DFT results

In the lab, La2NiO4 (P42/ncm) shows an ordered moment of 1.7 μB (for Ni, roughly).
Task: estimate the r2SCAN+U result for La2NiO4 (P4/nmm).
Answer: maximum local magnetic moment 1.58 μ_B, μ_0M 0.00 T and energy of the lowest non-ferromagnetic order relative to the ferromagnetic state -77 meV per magnetic atom

Q: What does r2SCAN meta-GGA give for Hf5Ge3C (P63/mcm)?
A: The atomic volume is 17 Å³ per atom.